1. MgBeSn₂As₄ (I4̄, tetragonal): PET-MAD-S 1.6 (machine-learned potential) V/N 24.9 Å3/atom
2. Cu₄AlGa₂BS₈ (C2, monoclinic): PBEsol (remark: doubtful: it relaxed to a cell whose proportions differ from the given one's by over 8%) V/N 17.2 Å3/atom
3. Cr2Pt6B (Fm-3m): r²SCAN V/N 14.5 Å3/atom
4. Ti₄Co₅Ag (P4/mmm, tetragonal): PET-OMat-S (machine-learned potential) V/N 13.4 Å3/atom
5. IrCo₂Al₄ (Cmmm, orthorhombic): PBEsol V/N 13.4 Å3/atom
6. ScHf₄Zn₅ (P4/mmm, tetragonal): PET-OMat-S (machine-learned potential) V/N 18.1 Å3/atom
7. AgCuSb (I4/mmm, tetragonal): r²SCAN V/N 18.8 Å3/atom
8. Au₂HgSiSTe₃ (Cm, monoclinic): PET-OMat-S (machine-learned potential) V/N 29.6 Å3/atom
9. Au3Ag (I4/mmm): EAM (force field) V/N 16.8 Å3/atom
10. Ba₃Nb₂SnO₉ (P3̄m1, trigonal): r²SCAN V/N 14.0 Å3/atom
11. Cs2P3 (Fmmm): vdW-DF3-opt1 V/N 34.1 Å3/atom [expt.: volume = 35.29 Å³/atom (diffraction)]
12. Pt₄Au (I4/m, tetragonal): r²SCAN V/N 15.7 Å3/atom
13. Ta₅Mo₄ (I4/mmm, tetragonal): PBEsol V/N 16.5 Å3/atom
14. ScIn₂AlN₄ (Pm, monoclinic): LDA V/N 13.5 Å3/atom
15. Cs₄KAu₅ (P4/mmm, tetragonal): r²SCAN V/N 37.2 Å3/atom
16. Mg₄TeSeCl₄ (C2/m, monoclinic): rev-vdW-DF2 V/N 23.1 Å3/atom